Calculations on orthorhombic La-Ir-In compound La$_4$IrIn$_3$ (space group Pmm2) with DFT-r2SCAN yield a volume of 30.6 Å³ per atom.

Calculations on tetragonal Ag$_2$GaBS$_4$ (space group I$\bar{4}$) with DFT-PBEsol yield a volume of 18.2 Å³ per atom.

Calculations on orthorhombic BaCaCu$_4$Si$_4$N$_2$ (space group Cmmm) with HSE12 yield a volume of 15.8 Å³ per atom.

With HISS, we obtain for tetragonal AgCu$_2$AsO$_4$ (space group I$\bar{4}$2m) (remark: doubtful: it relaxed to a cell whose proportions differ from the given one's by over 8%) a volume of 12.8 Å³ per atom.

Calculations on trigonal Ge$_2$Si (space group P$\bar{3}$m1) ((0001)-plane biaxial strain: +1.5%) with MS2 yield a volume of 22.4 Å³ per atom.

With r²SCAN+rVV10, we obtain for Sn3Pb2Si3 (space group P3m1) a volume of 30.1 Å³ per atom.

Calculations on tetragonal barium antimonide (Ba$_2$Sb) (space group I4/mmm) with PET-OMat-S (machine-learned potential) yield a volume of 44.4 Å³ per atom.

Calculations on orthorhombic zinc cadmium oxide (Zn$_2$CdO$_3$) (space group Immm) with DFT-r2SCAN yield a volume of 12.5 Å³ per atom.

With TM, we obtain for hexagonal ordered Si$_{0.5}$Sn$_{0.5}$ (space group P$\bar{6}$m2) ((0001)-plane biaxial strain: -1%) a volume of 26.1 Å³ per atom.

Calculations on tetragonal ordered Na$_{0.5}$Rb$_{0.5}$Au (space group P4/mmm) with r²SCAN+D3(BJ) yield a volume of 26.2 Å³ per atom.

With DFT-HSE06, we obtain for Sr4In6O12Te (space group I-43m) a volume of 23.3 Å³ per atom.

With N12, we obtain for monoclinic lead oxide (PbO$_2$) (space group C2/m) (P = 6 GPa) a volume of 12.6 Å³ per atom. When PbO2 (P42/mnm) at ambient pressure is measured, the volume is 13.88 Å³/atom (diffraction).

With DFT-r2SCAN, we obtain for Ca4AsSeSCl (space group I-4m2) a volume of 25.2 Å³ per atom.

Calculations on rhombohedral yttrium tantalum carbide (YTaC$_2$) (space group R$\bar{3}$m) with DFT-PBEsol yield a volume of 12.8 Å³ per atom.

Calculations on LaCoBN (space group P4/nmm) with r²SCAN+rVV10 yield a volume of 12.7 Å³ per atom.

With DFT-r2SCAN, we obtain for CaAuLi (space group Imm2) (at 4.5 GPa) a volume of 20.0 Å³ per atom.

With DFT (LDA), we obtain for trigonal SrBeSbH (space group P3m1) (under uniaxial strain of +1.5% in the [0001] direction) a volume of 17.9 Å³ per atom.

Calculations on beta-WSi$_2$ (under uniaxial strain of +1.6% in the [11$\bar{2}$0] direction) with DFT (LDA) yield a volume of 13.3 Å³ per atom. Experimentally, unstrained WSi2 (I4/mmm) has a volume of 13.48 Å³/atom (diffraction).

Calculations on cubic ordered Al$_{0.25}$Ga$_{0.75}$N (space group P$\bar{4}$3m) with MS0 yield a volume of 11.1 Å³ per atom.

Calculations on orthorhombic V-Mo compound VMo (space group Cmm2) with DFT-r2SCAN yield a volume of 14.4 Å³ per atom.

With DFT-HSE06, we obtain for α-B a volume of 7.2 Å³ per atom. When it is measured, the volume is 7.32 Å³/atom (diffraction).

Calculations on monoclinic I$_3$BrCl$_4$ (space group Pm) with PET-OMat-S+D3(BJ) (machine-learned potential) yield a volume of 35.4 Å³ per atom.

Calculations on tetragonal Ga$_4$NP$_2$As (space group I$\bar{4}$2m) with DFT-r2SCAN yield a volume of 18.1 Å³ per atom.

Calculations on MgCdPd3Si (space group R3m) with PET-MAD-S 1.6 (machine-learned potential) yield a volume of 16.3 Å³ per atom.

Calculations on orthorhombic Mg$_2$ZnSTe$_2$ (space group Imm2) with DFT-HSE06 yield a volume of 28.3 Å³ per atom.

Calculations on BiSbOS2 (space group Ima2) with SevenNet-0 (machine-learned potential) yield a volume of 22.6 Å³ per atom.

With DFT-HSE06, we obtain for rhombohedral FeAsF$_6$ (space group R$\bar{3}$) (remark: not the ground state) a volume of 14.9 Å³ per atom.

Calculations on hexagonal BiSeBr (space group P6$_3$mc) with optB86b-vdW yield a volume of 31.6 Å³ per atom.

With MACE-MPA-0 (machine-learned potential), we obtain for tetragonal zinc tin selenide (Zn$_2$SnSe$_4$) (space group I$\bar{4}$) a volume of 26.8 Å³ per atom.

Calculations on NbWMo4 (space group Cmm2) with DFT-r2SCAN yield a volume of 16.0 Å³ per atom.

Calculations on rhombohedral NaSbSe$_2$ (space group R$\bar{3}$m) ((11$\bar{2}$0)-plane biaxial strain: -0.75%) with Hartree-Fock yield a volume of 27.5 Å³ per atom.

Calculations on tetragonal palladium nickel silicide (PdNiSi$_2$) (space group P4/mmm) with DFT-PBEsol (remark: doubtful: it relaxed to a cell whose proportions differ from the given one's by over 8%) yield a volume of 12.4 Å³ per atom.